Calculated properties

Task: estimate the HSE06 result for the cadmium mercury sulfide Cd3Hg2S5 (Imm2) ((001)-plane biaxial strain: +1.5%, cell clamped out of plane).
Answer: computed min. direct gap 1.254 eV, energy relative to the unstrained structure 3.918 meV atom⁻¹ and mean in-plane stress σ∥ (positive = tensile) 1.777 GPa

Q: What does evGW0@r2SCAN give for TeAsCl (P3m1)?
A: The computed min. direct gap is 2.041 eV.

Task: estimate the HSE06 result for Pb4Cd2O4BrCl3 (P1) ((010)-plane biaxial strain: +1.5%, cell clamped out of plane).
Answer: computed min. direct gap 3.440 eV and harmonic mean of the directional hole effective masses 1.472 mₑ

As measured, unstrained SnO2 (P42/mnm) has a band gap of 3.6 eV (bulk).
Task: estimate the rVV10 result for tetragonal rutile SnO2 (+1.6% strain along the [110] axis, no transverse cell relaxation).
Answer: computed min. direct gap 0.268 eV

Experimentally, unstrained LaSF (P4/nmm) has an optical gap of 2.8 eV (at an unstated temperature).
Task: estimate the mBJ result for LaSF (P4/nmm) ((001) biaxial strain, ε = -0.5%).
Answer: computed min. direct gap 2.383 eV

Q: What does HSE06 give for BaSi4O9 (C2)?
A: The computed min. direct gap is 6.228 eV, the G_VRH is 66.27 GPa, the isotropic Young's modulus in the Voigt–Reuss–Hill (VRH) scheme is 174.2 GPa, the VRH Poisson's ratio is 0.315, the polycrystalline longitudinal elastic wave velocity vl is 7.715 km s⁻¹ and the transverse sound velocity vt of the polycrystalline aggregate is 4.013 km s⁻¹.

Task: estimate the HSE06 result for 2H-BaNiO3 (P63/mmc) (+1% biaxial strain in the (11-20) plane).
Answer: computed min. direct gap 3.257 eV, energy relative to the unstrained structure 1.633 meV atom⁻¹ and mean in-plane stress σ∥ (positive = tensile) 2.190 GPa

Q: What does evGW0@r2SCAN give for the zinc titanium fluoride ZnTiF6 (Fm-3m) (remark: doubtful: the step to a band edge, which was taken from another method's bands, may not hold here)?
A: The computed min. direct gap is 9.986 eV.

Q: What does HSE06 give for BaSrO4 (C2/m) (at 16 GPa)?
A: The computed min. direct gap is 4.115 eV and the median of the energy distribution of optical transitions is 12.21 eV.

Q: What does HSE06 give for Cu4Al2InBS8 (C2) (+1% biaxial strain in the (001) plane, other dimensions held)?
A: The computed min. direct gap is 2.595 eV.

Q: What does LDA give for β-acetonitrile (C2H3N) (Cmc21) (at 4 GPa)?
A: The computed min. direct gap is 6.208 eV.

Task: estimate the GW (G0W0 from PBEsol) result for the yttrium indium aluminum nitride YIn5AlN7 (R3m) ((0001) biaxial strain, ε = +1%).
Answer: computed min. direct gap 1.107 eV